At the DFT (LDA) level, IrNiCl6 (C2) shows a volume of 19.0 Å³ per atom.

Experimentally, unstrained Li2O (Fm-3m) has a volume of 8.26 Å³/atom (diffraction). According to PBE+D3(BJ), antifluorite Li2O (ε_biax = +1% in the (111) plane) has a volume of 7.8 Å³ per atom.

At the DFT (PBE) level, ordered RbCl0.5Br0.5 (P4/mmm) shows a calculated band gap of 4.08 eV.

According to MACE-MPA-0 (machine-learned potential), Cu2InGaSe4 (Fmm2) has an energy relative to the I-4 order of 0.735 meV/atom.